Computed values

AlGeTe3 (P-31m, no. 162), fixed AlSiTe3 cell
functional: r2SCAN+rVV10
remark: without LO-TO splitting
highest optical phonon frequency at Γ: 301 1/cm

GeSnS2 (C2/m, no. 12)
functional: r²SCAN
remark: without LO-TO splitting
highest optical phonon frequency at Γ: 246 1/cm

BeMn3O6 (R3, no. 146)
functional: HSE06
remark: without LO-TO splitting
highest optical phonon frequency at Γ: 869 1/cm

rhombohedral Ni3C, uniaxial strain ∥ [11-20]: -1%
functional: MACE-MPA-0 (machine-learned potential)
remark: without LO-TO splitting
highest optical phonon frequency at Γ: 618 1/cm

BaSrCdAs2 (Cmc2_1, no. 36)
functional: PBEsol
remark: without LO-TO splitting
highest optical phonon frequency at Γ: 175 1/cm

CrB4 (Immm, no. 71), (001) biaxial strain, ε = -0.8%
functional: PBEsol
remark: without LO-TO splitting
highest optical phonon frequency at Γ: 970 1/cm

SrPbSe2 (P4/mmm, no. 123)
functional: PBEsol
remark: without LO-TO splitting
highest optical phonon frequency at Γ: 156 1/cm

wurtz-kesterite Ag2ZnSiS4, uniaxial strain ∥ [001]: -2%
functional: HSE06
remark: without LO-TO splitting
highest optical phonon frequency at Γ: 531 1/cm

AgCu8 (I4/mmm, no. 139), (001) biaxial strain, ε = +2.4%
functional: PET-OMAD-S (machine-learned potential)
remark: without LO-TO splitting
highest optical phonon frequency at Γ: 249 1/cm

PtPdSi (F-43m, no. 216)
functional: PET-OMAD-S (machine-learned potential)
remark: without LO-TO splitting
highest optical phonon frequency at Γ: 326 1/cm

Hf2RhAg3 (P4mm)
functional: MACE-MPA-0 (machine-learned potential)
remark: without LO-TO splitting
highest optical phonon frequency at Γ: 157 1/cm

Ru2Si (I4/mmm), on the lattice of Pt2Si
functional: HSE06
remark: without LO-TO splitting
highest optical phonon frequency at Γ: 360 1/cm

scheelite-type LuVO4 (I4_1/a, no. 88), (110) biaxial strain, ε = -1.2%
functional: r²SCAN
remark: without LO-TO splitting
highest optical phonon frequency at Γ: 853 1/cm
experimental value: unstrained LuVO4 (I41/a): highest zone-centre phonon = 830 cm⁻¹ (Raman)

Rb4AlGa3Si2Ge2 (Imm2, no. 44), uniaxial strain ∥ [001]: +1.6%
functional: r²SCAN
remark: without LO-TO splitting
highest optical phonon frequency at Γ: 429 1/cm

MgSn2ZnSe4 (P-42m, no. 111)
functional: PET-OMat-S (machine-learned potential)
remark: without LO-TO splitting
highest optical phonon frequency at Γ: 236 1/cm

Nb2RuNi (P4/mmm)
functional: r²SCAN
remark: without LO-TO splitting
highest optical phonon frequency at Γ: 257 1/cm

Sc6SiGeC2 (Fm-3m), -0.8% biaxial strain in the (001) plane
functional: PBEsol
remark: without LO-TO splitting
highest optical phonon frequency at Γ: 602 1/cm

FeSi (Pm-3m, no. 221), (110) biaxial strain, ε = -2%
functional: CHGNet 0.3.0 (machine-learned potential)
remark: without LO-TO splitting
highest optical phonon frequency at Γ: 125 1/cm
experimental value: unstrained FeSi (cubic B20, P213): highest zone-centre phonon = 454 cm⁻¹ (single crystal, 4 K, far-infrared reflectivity)

CdMg4Se4Te (Imm2, no. 44)
functional: PET-OMat-S (machine-learned potential)
remark: without LO-TO splitting
highest optical phonon frequency at Γ: 307 1/cm

PbHg2ZnS4 (I-42m, no. 121)
functional: PET-OMAD-S (machine-learned potential)
remark: without LO-TO splitting
highest optical phonon frequency at Γ: 293 1/cm

LaAuGa6 (P4/mmm, no. 123), (100) biaxial strain, ε = -2%
functional: HSE06
remark: without LO-TO splitting
highest optical phonon frequency at Γ: 268 1/cm

BNbO4 (F-43m, no. 216)
functional: SOGGA11
remark: without LO-TO splitting
highest optical phonon frequency at Γ: 1119 1/cm

Sc6Bi2SbS3 (C2/m, no. 12), uniaxial strain ∥ [010]: +1.6%
functional: PBEsol
remark: without LO-TO splitting
highest optical phonon frequency at Γ: 315 1/cm

C15 NbCr2 (Fd-3m, no. 227), uniaxial strain ∥ [110]: -1.2%
functional: HSE06
remark: without LO-TO splitting
highest optical phonon frequency at Γ: 419 1/cm